Simulation summary

Al3Ge (#194) by DFT-LDA → formation energy per atom 0.1 eV atom⁻¹
Ge7Si (#215) by WC (remark: doubtful: it includes the strain energy of another functional's geometry) → formation energy per atom 0.0 eV atom⁻¹
dititanium nitride (Ti2N) (#141) by PET-OMat-S (machine-learned potential) → formation energy per atom -1.4 eV atom⁻¹; vs measured: Ti2N (P42/mnm): formation enthalpy -397.4 kJ/mol (handbook value quoted as experimental)
berndtite (tin disulfide) (#164) by rev-vdW-DF2 → formation energy per atom -0.5 eV atom⁻¹; vs measured: formation enthalpy -40 kcal/mol (berndtite)
CNTaW (#8) by r2SCAN+rVV10 (remark: doubtful: it includes the strain energy of another functional's geometry) → formation energy per atom -0.7 eV atom⁻¹
Cd4SSe2Te (#111) by PBEsol+D3(BJ) → formation energy per atom -0.5 eV atom⁻¹
Br2CoCrS2, two-dimensional structure by DFT (PBE) → formation energy per atom -0.6 eV atom⁻¹
FePbPdSn3 (#5) by DFT (PBEsol) → formation energy per atom -0.1 eV atom⁻¹